Simulation summary

Q: What does HISS give for monoclinic ZrSnSSe₃ in Cm (+0.8% biaxial strain in the (100) plane) (remark: doubtful)?
A: The theoretical min. direct gap is 0.958 eV.

Task: estimate the N12-SX result for tetragonal CuPS₃ in P4₂/mnm (at 3 GPa).
Answer: theoretical min. direct gap 2.418 eV
When CuPS3 (P42/mnm) at ambient pressure is measured, the band gap is 2.2 eV (298 K, UV-vis diffuse reflectance).